compound	symmetry	system	experiment	functional	calculated VBM–CBM gap [eV]
O₂Ti	P-3m1	-	O2Ti (phase not stated): band gap = 3.2 eV	DFT (r2SCAN)	2.23
Mg3Bi2	P-3m1	-	Mg3Bi2 (amorphous): optical gap = 0.26 eV (film, 85 K, as deposited, unannealed, optical absorption)	HSE06+D3	0.29
rutile HfO₂	P4₂/mnm	-	HfO2 (phase not stated): band gap = 6.0 eV (gate oxide)	hybrid DFT (HSE06)	5.65
orthorhombic AgF₂	-	-	band gap = 2.2 eV (alpha-AgF2, ceramic, spectroscopic ellipsometry)	hybrid DFT (HSE06)	2.57
AlO₆Y₃	Cmc2₁	-	-	hybrid DFT (HSE06)	6.11
CsFe2Cl7	I4/mmm	-	-	r2SCAN+U+rVV10	1.65
antiperovskite Mn3RhN	Pm-3m	-	-	DFT (r2SCAN)	0.00
Ni₄RhSc	F-43m	-	-	DFT-PBEsol	0.00
CdF₃Tl	R-3c	-	-	hybrid DFT (HSE06)	5.22
CuNaO₂Pd	Imma	-	-	hybrid DFT (HSE06)	2.31
Gd₄LiRhSi₄	P2₁/m	-	-	DFT (r2SCAN)	0.00
CrF₆Zn	R-3	-	-	hybrid DFT (HSE06)	3.09
AsBNb	P6₃/mmc	-	-	DFT-PBE	0.00
I-Cu2WS4	I-42m	-	band gap = 2.1 eV (powder, diffuse reflectance)	an optimally tuned hybrid with spin-orbit coupling	2.77
Mg3Sb2	P42/nmc	-	Mg3Sb2 (α, P-3m1): band gap = 0.82 eV (298 K)	r2SCAN+rVV10	1.32
KBrF4	I4/mcm	-	-	DFT (r2SCAN)	3.80
4H-GaP	-	-	GaP (phase not stated): band gap = 2.25 eV (298 K, from conductivity slope or optical absorption edge, not stated which)	hybrid DFT (HSE06)	2.21
B₆Be₅Ga₄S₂₀	I-4	-	-	HSEsol	3.37
BBe₃N₃	P6₃/mmc	-	-	hybrid DFT (HSE06)	3.94
ordered Ga₀.₅Al₁.₅Te₃	P1	-	-	hybrid DFT (HSE06)	1.85
KSi	I-43m	-	-	DD-RSH-CAM	2.70
CeZnAsN	R-3m	-	-	DFT (r2SCAN)	0.39
zinc-blende ZnS	F-43m	start: r²SCAN	band gap = 3.67 eV (sphalerite)	GW (G₀W₀@r2SCAN)	3.75
I₂InK	P4/mmm	-	-	hybrid DFT (HSE06)	2.08